Within r2SCAN, Sm3Lu (P63/mmc) (remark: 4f moments left out) is found to have a largest atomic moment of 0.20 μB, a magnetisation of 0.00 T, a size of the spin polarisation at Fermi level of 0.00 % and a lead of parallel spins over the best other order of -5 meV per magnetic atom. MnFe3Ga (P21/m) was studied in r2SCAN, where its largest atomic moment equals 3.38 μB, its magnetisation equals 2.05 T, its size of the spin polarisation at Fermi level equals 28 % and its lead of parallel spins over the best other order equals 71 meV per magnetic atom. In the lab, MnPd (CuAuI type, P4/mmm) shows an ordered moment of 4.4 μB (for Mn, 298 K, neutron diffraction). Within revTPSS, MnPd (P4/mmm) is found to have a largest atomic moment of 3.79 μB, a magnetisation of 0.00 T, a size of the spin polarisation at Fermi level of 0.00 % and a lead of parallel spins over the best other order of -286 meV per magnetic atom. Within r2SCAN, Rb2LiMnH6 (P-3m1) (remark: the magnetic order is undecided) is found to have a largest atomic moment of 1.58 μB, a magnetisation of 0.16 T and a lead of parallel spins over the best other order of 0.0 meV per magnetic atom. Al4V2O9 (P-3c1) was studied in r2SCAN+U, where its largest atomic moment equals 1.53 μB, its magnetisation equals 0.00 T and its lead of parallel spins over the best other order equals -2 meV per magnetic atom. Within r2SCAN, Mn3C2 (R-3c) is found to have a largest atomic moment of 2.22 μB, a magnetisation of 1.65 T, a size of the spin polarisation at Fermi level of 28 % and a lead of parallel spins over the best other order of 78 meV per magnetic atom. Ca4MnO5 (C2/m) was studied in r2SCAN+U, where its largest atomic moment equals 4.35 μB, its magnetisation equals 0.00 T and its lead of parallel spins over the best other order equals -2 meV per magnetic atom. In the lab, Fe3Al (Fm-3m) shows an ordered moment of 1.5 μB (for Fe) and a saturation magnetisation of 1.4 T. D03 Fe3Al was studied in r2SCAN, where its largest atomic moment equals 2.64 μB, its magnetisation equals 1.79 T, its size of the spin polarisation at Fermi level equals 70 % and its lead of parallel spins over the best other order equals 120 meV per magnetic atom. Within r2SCAN+U, Ga4V2O9 (C2/m) is found to have a largest atomic moment of 1.52 μB, a magnetisation of 0.00 T and a lead of parallel spins over the best other order of -12 meV per magnetic atom. CaMo2O4 (Fd-3m) was studied in r2SCAN+U, where its largest atomic moment equals 1.77 μB, its magnetisation equals 0.00 T and its lead of parallel spins over the best other order equals -81.3 meV per magnetic atom. Within r2SCAN+U, Li9Mn10O20 (P-1) is found to have a largest atomic moment of 3.30 μB, a magnetisation of 0.00 T and a lead of parallel spins over the best other order of -50 meV per magnetic atom. Within r2SCAN, Mn2Fe (I4/mmm) is found to have a largest atomic moment of 3.31 μB, a magnetisation of 0.00 T and a size of the spin polarisation at Fermi level of 0.00 %. As measured, UPt3 (P63/mmc) has an ordered moment of 0.02 μB (MgCd3 type, for U, approximate value, neutron diffraction). Within r2SCAN, UPt3 (P63/mmc) is found to have a largest atomic moment of 1.74 μB, a magnetisation of 0.31 T, a size of the spin polarisation at Fermi level of 77 % and a lead of parallel spins over the best other order of 14 meV per magnetic atom. NiNb2O6 (P42/mnm) was studied in r2SCAN, where its largest atomic moment equals 1.64 μB, its magnetisation equals 0.00 T and its lead of parallel spins over the best other order equals -8 meV per magnetic atom. As measured, VCoSb (F-43m) has a saturation moment per atom of 0.06 μB (C1b, annealed at 850 C, weak itinerant ferromagnet, static magnetization). VCoSb (F-43m) was studied in r2SCAN, where its largest atomic moment equals 1.56 μB, its magnetisation equals 0.24 T and its size of the spin polarisation at Fermi level equals 100 %. MnCo5Zn4 (P4/mmm) was studied in r2SCAN, where its largest atomic moment equals 2.91 μB, its magnetisation equals 0.33 T, its size of the spin polarisation at Fermi level equals 31 % and its lead of parallel spins over the best other order equals -52 meV per magnetic atom. MnIr3 (P63/mmc) was studied in r2SCAN, where its largest atomic moment equals 3.32 μB, its magnetisation equals 0.00 T, its size of the spin polarisation at Fermi level equals 0.00 % and its lead of parallel spins over the best other order equals -98 meV per magnetic atom. Within r2SCAN+U, CdNi2O4 (I41/amd) is found to have a largest atomic moment of 1.03 μB, a magnetisation of 0.30 T and a lead of parallel spins over the best other order of 2 meV per magnetic atom. Experiment gives Fe2CoSi (F-43m) a saturation moment per atom of 1.3 μB (polycrystal, 1.8 K, SQUID magnetometry). XA-type Fe2CoSi was studied in r2SCAN, where its largest atomic moment equals 2.81 μB, its magnetisation equals 1.42 T, its size of the spin polarisation at Fermi level equals 15 % and its lead of parallel spins over the best other order equals 127 meV per magnetic atom. Within HSE06, Mn3TeO6 (R-3) is found to have a largest atomic moment of 4.20 μB, a magnetisation of 0.00 T and a lead of parallel spins over the best other order of -19 meV per magnetic atom. Within r2SCAN, Mn4FeAl5 (P4/mmm) is found to have a largest atomic moment of 3.16 μB, a magnetisation of 0.00 T, a size of the spin polarisation at Fermi level of 0.00 % and a lead of parallel spins over the best other order of -39.4 meV per magnetic atom. MnZrO3 (R3c) was studied in r2SCAN+U, where its largest atomic moment equals 4.17 μB, its magnetisation equals 0.00 T and its lead of parallel spins over the best other order equals -28 meV per magnetic atom. Within r2SCAN+U, Rb2Mn(HPO4)(H2PO4)F2 (P21) (remark: the magnetic order is undecided) is found to have a largest atomic moment of 3.28 μB, a magnetisation of 0.21 T and a lead of parallel spins over the best other order of 0.0 meV per magnetic atom. CuMg9O10 (C2/m) was studied in r2SCAN+U, where its largest atomic moment equals 0.72 μB, its magnetisation equals 0.00 T and its lead of parallel spins over the best other order equals -1 meV per magnetic atom. Co2Ni5 (C2/c) was studied in r2SCAN, where its largest atomic moment equals 2.03 μB, its magnetisation equals 1.17 T, its size of the spin polarisation at Fermi level equals 74 % and its lead of parallel spins over the best other order equals 51 meV per magnetic atom. Y4CoTe (Pnma) was studied in r2SCAN, where its largest atomic moment equals 1.30 μB, its magnetisation equals 0.00 T, its size of the spin polarisation at Fermi level equals 0.00 % and its lead of parallel spins over the best other order equals -45 meV per magnetic atom. Within r2SCAN, Ti3Cu2O (P4132) (remark: the magnetic order is undecided) is found to have a largest atomic moment of 0.43 μB, a magnetisation of 0.00 T, a size of the spin polarisation at Fermi level of 0.00 % and a lead of parallel spins over the best other order of -4 meV per magnetic atom. As measured, EuZnGe (P63/mmc) has a saturation moment per atom of 2.333 μB (hexagonal ZrBeSi-type, single crystal, in a saturating field, 1.8 K, SQUID magnetometry). Within r2SCAN, EuZnGe (P63/mmc) is found to have a largest atomic moment of 6.82 μB, a magnetisation of 1.20 T, a size of the spin polarisation at Fermi level of 94 % and a lead of parallel spins over the best other order of 32 meV per magnetic atom. Within r2SCAN, Ca5Si3F (I4/mcm) is found to have a largest atomic moment of 0.09 μB, a magnetisation of 0.05 T, a size of the spin polarisation at Fermi level of 52 % and a lead of parallel spins over the best other order of 11 meV per magnetic atom. Fe3NiSi (R-3m) was studied in r2SCAN, where its largest atomic moment equals 2.94 μB, its magnetisation equals 1.65 T, its size of the spin polarisation at Fermi level equals 35 % and its lead of parallel spins over the best other order equals 31 meV per magnetic atom. Experimentally, GeV4S8 (F-43m) has an ordered moment of 0.5 μB (for V, neutron diffraction). Within r2SCAN, GeV4S8 (F-43m) (remark: the magnetic order is undecided) is found to have a largest atomic moment of 1.38 μB and a magnetisation of 0.00 T. Within r2SCAN+U, orthorhombic Cr2Mo3O12 (Pbcn) is found to have a largest atomic moment of 2.36 μB, a magnetisation of 0.00 T and a lead of parallel spins over the best other order of -9 meV per magnetic atom.